{"compound": "AlGa3P4", "space_group": "P-43m", "method": "revPBE", "mean atomic volume [Å3/atom]": 21.6}
{"compound": "AlGa3BAs5", "space_group": "R3m", "method": "PET-OMat-S (machine-learned potential)", "mean atomic volume [Å3/atom]": 21.8}
{"compound": "Ga3PAsSb", "space_group": "P3m1", "method": "DFT-PBEsol", "mean atomic volume [Å3/atom]": 23.7}
{"compound": "ZrSiTe", "space_group": "P4/nmm", "method": "DFT-PBEsol", "mean atomic volume [Å3/atom]": 20.8, "expt.": "volume 21.66 Å³/atom (295 K, diffraction)"}
{"compound": "PtCu5", "space_group": "Cmmm", "method": "MACE-MPA-0 (machine-learned potential)", "mean atomic volume [Å3/atom]": 12.7}
{"compound": "Cd4STe3", "space_group": "Pm", "method": "Stillinger-Weber (force field)", "mean atomic volume [Å3/atom]": 31.5}
{"compound": "Pb3SiSn4", "space_group": "Cm", "method": "PET-OMat-S (machine-learned potential)", "mean atomic volume [Å3/atom]": 37.0}
{"compound": "HfTiGe2Si2", "space_group": "C2", "method": "PET-OMAD-S (machine-learned potential)", "mean atomic volume [Å3/atom]": 15.7}
{"compound": "RhCu", "space_group": "P-6m2", "method": "PET-OMat-S (machine-learned potential)", "mean atomic volume [Å3/atom]": 13.2}
{"compound": "ScYAl2N4", "space_group": "P3m1", "method": "PET-OMAD-S+D3(BJ) (machine-learned potential)", "mean atomic volume [Å3/atom]": 12.9}
{"compound": "Sr2Mg3InAg2", "space_group": "I4mm", "method": "MACE-MPA-0 (machine-learned potential)", "mean atomic volume [Å3/atom]": 26.5}
{"compound": "Ga2AlP3", "space_group": "Imm2", "method": "PET-OMAD-S (machine-learned potential)", "mean atomic volume [Å3/atom]": 20.2}
{"compound": "AlB2-type YB2", "method": "PET-OMAD-S (machine-learned potential)", "mean atomic volume [Å3/atom]": 11.8, "expt.": "volume 11.98 Å³/atom (diffraction)"}
{"compound": "AlCu2InO4", "space_group": "P-3m1", "method": "DFT-PBE", "mean atomic volume [Å3/atom]": 12.2}
{"compound": "monoclinic NaOH", "space_group": "P2_1/m", "method": "RPBE", "remark": "doubtful: it relaxed to a cell whose proportions differ from the given one's by over 8%", "mean atomic volume [Å3/atom]": 12.5, "expt.": "volume 10.98 Å³/atom (diffraction)"}
{"compound": "SnPtSe4", "space_group": "P2/m", "method": "PBE+D3(BJ)", "mean atomic volume [Å3/atom]": 22.4}
{"compound": "Cd10SeSTe8", "space_group": "Cm", "method": "DFT-PBE", "mean atomic volume [Å3/atom]": 34.5}
{"compound": "C16 Al2Cu", "method": "DFT-PBEsol", "mean atomic volume [Å3/atom]": 14.5, "expt.": "volume 14.96 Å³/atom (diffraction)"}
{"compound": "GeIn2Te4", "space_group": "R-3m", "method": "r2SCAN+rVV10", "mean atomic volume [Å3/atom]": 30.2}
{"compound": "FePt2Ag", "space_group": "C2/m", "method": "EAM (force field)", "mean atomic volume [Å3/atom]": 14.2}
{"compound": "Ba2Sr2IrRhO8", "space_group": "Amm2", "method": "MACE-MPA-0 (machine-learned potential)", "mean atomic volume [Å3/atom]": 15.2}
{"compound": "CsCl-type KBr", "method": "SevenNet-l3i5 (machine-learned potential)", "mean atomic volume [Å3/atom]": 33.0, "expt.": "KBr (Fm-3m): volume 35.94 Å³/atom (diffraction)"}
{"compound": "SnSi2C3", "space_group": "Imm2", "method": "rev-vdW-DF2", "mean atomic volume [Å3/atom]": 14.3}
{"compound": "Ge2N2O", "space_group": "Cmc21", "method": "MACE-MPA-0 (machine-learned potential)", "mean atomic volume [Å3/atom]": 14.2, "expt.": "volume 13.68 Å³/atom (diffraction)"}